DFT results

crystal & space group & functional & atomic volume [A^3/atom] & observed \\
\hline
monoclinic AgHfF$_{6}$ & C2/m, no. 12 & DFT-r2SCAN & 17.9 & - \\
orthorhombic HoSeF & Pnma, no. 62 & rev-vdW-DF2 & 21.1 & - \\
monoclinic RbAgHfSe$_{3}$ & P2$_{1}$/m, no. 11 & r²SCAN+rVV10 & 26.5 & - \\
monoclinic Na$_{3}$LiGa$_{4}$Si$_{8}$O$_{24}$ & P2, no. 3 & DFT-r2SCAN & 10.4 & - \\
Ca3SnSe4 & P4/mmm & optB86b-vdW & 26.2 & - \\
rock salt lanthanum nitride & Fm$\bar{3}$m, no. 225 & r²SCAN+rVV10 & 18.5 & volume 18.62 Å³/atom (diffraction) \\
trigonal Sr$_{3}$ZnTa$_{2}$O$_{9}$ (strontium zinc tantalate) & P$\bar{3}$m1, no. 164 & DFT-r2SCAN & 12.9 & - \\
dolomite-type MgSn(BO$_{3}$)$_{2}$ & - & r²SCAN+rVV10 & 9.5 & volume 9.55 Å³/atom (diffraction) \\
trigonal YbZn$_{2}$Sb$_{2}$ & P$\bar{3}$m1, no. 164 & DFT-r2SCAN & 25.0 & - \\
monoclinic BaGe$_{7}$N$_{10}$ & Pc, no. 7 & DFT-PBEsol & 14.0 & - \\
hexagonal Ba$_{3}$(BO$_{3}$)P & P6$_{3}$/mmc, no. 194 & DFT-r2SCAN & 22.4 & volume 22.13 Å³/atom (diffraction) \\
tetragonal TiNi$_{6}$Ga & P4/mmm, no. 123 & DFT-PBEsol & 11.1 & - \\